{"formula": "rhombohedral MnCdTe₂", "sg": "R3m", "case": "spins ferromagnetic", "xc": "PBEsol0", "computed E_gap [eV]": 2.11, "experimental value": "MnCdTe2 (alloy, F-43m): band gap = 2.2 eV (293 K, optical absorption edge)"}
{"formula": "trigonal ZrWNbC₃", "sg": "P3m1", "xc": "DFT (PBEsol)", "computed E_gap [eV]": 0.00}
{"formula": "cubic TiRu", "sg": "Pm3̄m", "case": "on the lattice of TiCo", "xc": "BLYP", "computed E_gap [eV]": 0.00, "experimental value": "unstrained TiRu (B2, Pm-3m): band gap = 0 eV (a metal, no gap)"}
{"formula": "orthorhombic AlB₃N₃Sb", "sg": "Pmm2", "xc": "hybrid DFT (HSE06)", "computed E_gap [eV]": 0.00}
{"formula": "orthorhombic Mg₃Zr₃Tl₂", "sg": "Amm2", "xc": "DFT-LDA", "computed E_gap [eV]": 0.00}
{"formula": "tetragonal ordered Mg₀.₅Zn₀.₅Se", "sg": "P4/mmm", "xc": "DFT (PBEsol)", "computed E_gap [eV]": 0.00}
{"formula": "tetragonal Pb₂CaCl₆", "sg": "I4/mmm", "xc": "HSE06@PBE", "computed E_gap [eV]": 3.72}
{"formula": "BaSe3", "sg": "P-421m", "case": "+3% uniaxial strain along [100]", "xc": "hybrid DFT (HSE06)", "computed E_gap [eV]": 1.63, "experimental value": "unstrained BaSe3 (P-421m): band gap = 1.6 eV (powder, optical absorption edge)"}
{"formula": "tetragonal ordered Cd₀.₂Zn₀.₈Se", "sg": "I4̄m2", "xc": "mBJ", "computed E_gap [eV]": 2.56, "experimental value": "Cd0.2Zn0.8Se (alloy, zincblende, F-43m): band gap = 2.37 eV (film, 300 K, spectroscopic ellipsometry)"}
{"formula": "fluorite-type cobalt disilicide", "sg": "Fm3̄m", "case": "+2.4% uniaxial strain along [111]", "xc": "DFT (r2SCAN)", "computed E_gap [eV]": 0.00}
{"formula": "orthorhombic HfWTiO₆", "sg": "Imm2", "xc": "DFT (PBE)", "computed E_gap [eV]": 0.00}
{"formula": "BaSrHfSnO6", "sg": "Pmmm", "case": "-1.6% uniaxial strain along [010]", "xc": "HSE06@PBE", "computed E_gap [eV]": 5.39}